Calculated properties

crystal & symmetry & system & functional & remark & volume [Å³ per atom] & experimental value \\
\hline
NbRh & Pmma, No. 51 & - & CHGNet 0.3.0 (machine-learned potential) & - & 16.2 & volume = 15.25 Å³/atom (diffraction) \\
LaBiFe2O6 & R32 & - & PET-OMat-S (machine-learned potential) & - & 12.4 & - \\
manganese selenide (MnSe) & R-3m, No. 166 & pressurized to 6 GPa & PET-OMat-S (machine-learned potential) & - & 17.7 & MnSe (P63mc) at ambient pressure: volume = 24.70 Å³/atom (diffraction) \\
rock-salt VC & Fm-3m & - & DFT-PBEsol & - & 8.7 & volume = 9.14 Å³/atom (diffraction) \\
Ta2NbSi6 & C222 & +2% biaxial strain in the (001) plane & DFT-PBE & - & 15.2 & - \\
GaVO4 & Cmmm & - & PET-OMat-S (machine-learned potential) & - & 10.3 & - \\
trigonal tellurium & - & +1.6% (0001) biaxial strain & r2SCAN+D3(BJ) & - & 34.9 & unstrained Te (P3121): volume = 33.99 Å³/atom (diffraction) \\
ordered YTa0.5Nb0.5O4 & C2, No. 5 & +2.4% (010) biaxial strain & SevenNet-l3i5 (machine-learned potential) & - & 13.1 & - \\
Cs2Ni3P2I2 & Fmm2 & -1% biaxial strain in the (100) plane & DFT-PBEsol & - & 28.1 & - \\
titanium dioxide (TiO2) & P6222, No. 180 & - & rigid-ion Morse (force field) & - & 19.2 & TiO2 (P42/mnm): volume = 10.41 Å³/atom (diffraction) \\
AlB2-type vanadium diboride & - & ε_[1-100] = +0.8%, uniaxial & PET-OMat-S (machine-learned potential) & - & 7.9 & unstrained VB2 (P6/mmm): volume = 7.82 Å³/atom (diffraction) \\
Ag2AlCu & P3m1, No. 156 & pressurized to 5 GPa & PET-MAD-S 1.6 (machine-learned potential) & - & 14.7 & - \\
cubic germanium monosulfide & Fm-3m, No. 225 & - & DFT-PBEsol & - & 19.0 & GeS (Pnma): volume = 20.54 Å³/atom (diffraction) \\
ordered Hf0.5Ti0.5VN2 & P2/m, No. 10 & +1% (001) biaxial strain & GFN1-xTB (tight binding) & doubtful: it relaxed to a cell whose proportions differ from the given one's by over 8% & 8.7 & - \\
Al5GaP3Sb3 & Cm, No. 8 & ε_[010] = -2%, uniaxial & PET-OMat-S (machine-learned potential) & - & 25.1 & - \\
HfN3Nb2 & P2/m, No. 10 & pressurized to 15 GPa & DFT-PBE & - & 10.6 & - \\
BInN2 & R3, No. 146 & - & PET-OMAD-S (machine-learned potential) & - & 12.2 & - \\
ordered In0.25Ga0.75As & Pm, No. 6 & - & SevenNet-0+D3(BJ) (machine-learned potential) & - & 24.2 & - \\
Cu4Ge2Hf3 & P-62m, No. 189 & ε_[11-20] = +1.2%, uniaxial & DFT (LDA) & - & 14.8 & - \\
BiSbSe4Sn & I-4m2, No. 119 & - & PET-OMAD-S+D3(BJ) (machine-learned potential) & - & 26.5 & - \\
BInP2 & R3m, No. 160 & +2.4% (0001) biaxial strain & DFT-PBEsol & - & 18.5 & - \\
yttrium tantalate (YTaO4) & P-4m2, No. 115 & - & DFT-r2SCAN & - & 11.4 & YTaO4 (P2/c): volume = 12.22 Å³/atom (diffraction) \\
ordered AlTe0.5Se0.5 & R3m, No. 160 & - & DFT (LDA) & - & 26.9 & - \\
LuO3Y & P3m1, No. 156 & +1% (11-20) biaxial strain & PET-MAD-S 1.6 (machine-learned potential) & - & 13.3 & - \\